HSE06@PBE run on ordered Cd0.5Zn0.5S0.5Se0.5 (11-20) in P3m1, 6.2-Å-thick slab finished: computed band gap = 2.94 eV [observed: Cd0.5Zn0.5S0.5Se0.5 (wurtzite, P63mc): band gap 2.43 eV (film, 300 K, optical transmission)]
PBE0@PBE run on ordered In0.5Al0.25Ga0.25P in Pm finished: computed band gap = 2.75 eV [observed: In0.5Al0.25Ga0.25P (alloy, F-43m): band gap 2.25 eV (disordered alloy, at direct-indirect crossover composition)]
optB88-vdW run on CuIrGe2 (010) in Pnnm, 9.8-Å-thick slab finished: computed band gap = 0.00 eV
LDA run on MgZnSSe in P3m1 finished: computed band gap = 1.35 eV
PW91 run on NbTiSi2 in Immm finished: computed band gap = 0.00 eV
HSE06@PBE run on ordered In0.5Ga0.5Se in R3m, atomically thin sheet, 3 monolayers finished: computed band gap = 1.34 eV
PBE0@PBE run on Cs2SnI6 in Fm-3m, (111) surface, 13.9 Å film finished: computed band gap = 1.93 eV
r2SCAN+D3(BJ) run on TlCsClI (110) in P4mm, 3.4-Å-thick slab finished: computed band gap = 3.28 eV
PBE0 run on rock-salt lead selenide finished: computed band gap = 1.62 eV [observed: band gap 0.27 eV (halite)]
GGA-PBEsol run on Ag2AlGaAs2I2 in C2, (100) surface, 9.2 Å film finished: computed band gap = 0.60 eV
HSE run on AgCaP in P-62m finished: computed band gap = 0.24 eV
LDA run on Ga4Al2P3As3 in Cm finished: computed band gap = 1.07 eV
GGA-PBEsol run on calcium fluoride in Pnma finished: computed band gap = 7.71 eV [observed: CaF2 (Fm-3m): band gap 11.8 eV]
PBE+D3(BJ) run on Pt4SeS7 in P3m1, sheet, 2 layers finished: computed band gap = 0.70 eV
HSE run on GaScMgO4 (11-20) in R3m, 6.6-Å-thick slab finished: computed band gap = 4.74 eV
HSE06@PBE run on wurtzite InP in P63mc, (11-20) surface, 6.3 Å film finished: computed band gap = 1.90 eV [observed: InP (P63mc): band gap 1.42 eV (nanostructure, 300 K, photoluminescence)]
LDA run on Al2InBSb4 (11-20) in R3m, 6.3-Å-thick slab finished: computed band gap = 0.00 eV
PW91 run on NbRu2Al in P4/mmm, (110) surface, 4.4 Å film finished: computed band gap = 0.00 eV
HSE06@PBE run on Bi3SbS2TeSe3 in Cm, sheet, 1 layer finished: computed band gap = 1.32 eV
HSE run on α-GeTe in R3m finished: computed band gap = 0.83 eV [observed: band gap 0.6 eV (distorted rock salt)]
GW (G0W0 from PBE) run on ordered In0.5Ga0.5Se0.5S0.5 in P3m1 finished: computed band gap = 1.35 eV
HSE06@PBE run on ordered Sn0.5Ge0.5O2 (100) in Cmmm, 12.9-Å-thick slab finished: computed band gap = 2.34 eV
TPSS run on ordered Ga0.4Al0.6As (100) in Imm2, 8.1-Å-thick slab (remark: doubtful: the k-points may have missed a band edge, or a crossing of bands) finished: computed band gap = 1.24 eV
GGA-PBE run on ordered Ta0.75Nb0.25C in Pm-3m finished: computed band gap = 0.00 eV